With PBEsol, we obtain for MgLaCuP2 (space group P3m1) (remark: without LO-TO splitting) a maximum zone-center phonon frequency (no LO-TO splitting) of 377 1/cm.
With PET-MAD-S 1.6 (machine-learned potential), we obtain for RbBrCl2 (space group R-3m) a formation energy from the elements of -1.28 eV/atom. In the lab, RbBrCl2 (phase not stated) shows a formation enthalpy of -116.2 kcal/mol (298 K).
With rigid-ion Morse (force field), we obtain for lithium niobate-type MgTiO3 (uniaxial strain ∥ [11-20]: +2%) an atomic volume of 10.4 Å³ per atom. Experimentally, unstrained MgTiO3 (R-3) has a volume of 10.25 Å³/atom (diffraction).
Calculations on NbTe2 (space group R3m) with r2SCAN+D3(BJ) yield a D(E) averaged from about 0.2 eV below to about 0.2 eV above EF of 0.930 states/eV per atom and a mean Fermi speed of 2.609 10⁵ m/s.
Calculations on In3GaAs3Sb (space group R3m) with r²SCAN yield a formation energy from the elements of -0.35 eV/atom.
With PBEsol, we obtain for V2ZnN (space group R-3m) a lowest q = 0 optical phonon frequency ν_opt (minus sign if imaginary) of 128.8 1/cm, a ρab (phonon-limited, 300 K) of 18.49 μΩ-cm, a phonon-limited resistivity along the c axis at 300 K of 13.86 μΩ-cm, an electron-phonon coupling strength λ of 0.265 and an electron MFP at 300 K of 7.372 nm.
Calculations on Rb2LiMoF6 (space group Fm-3m) with HSE06 yield a formation energy from the elements of -2.84 eV/atom.
Calculations on GeSiO4 (space group Cmmm) (under an applied pressure of 6 GPa) with rMGGAC yield a calculated bandgap of 4.53 eV.